Be12V (I4/mmm): calculated and measured properties

Lattice constant a: calculated: GGA-PBE 7.244 Å; r²SCAN 7.22 Å; GGA-PBEsol 7.219 Å | expt.: 7.251 Å (X-ray diffraction); 7.278 Å (ThMn12 type); 7.266 Å
Density: calculated: r2SCAN+rVV10 2.46 g/cm³; r²SCAN 2.45 g/cm³; GGA-PBE 2.42 g/cm³; GGA-PBEsol 2.445 g/cm³ | expt.: 2.367 g/cm³ (X-ray density); 2.35 g/cm³ (specific gravity); 2.39 g/cm³ (298 K)
Band gap: calculated: DFT-LDA 0.00 eV; WC 0.00 eV; GGA-PBEsol 0.00 eV; r²SCAN 0.00 eV; revTPSS 0.00 eV; LDA (VWN) 0.00 eV; r2SCAN+rVV10 0.00 eV; GGA-PBE 0.00 eV | expt.: 0 eV (a metal, no gap)
Lattice constant c: calculated: r²SCAN 4.138 Å; GGA-PBE 4.159 Å; GGA-PBEsol 4.147 Å | expt.: 4.212 Å; 4.186 Å (X-ray diffraction)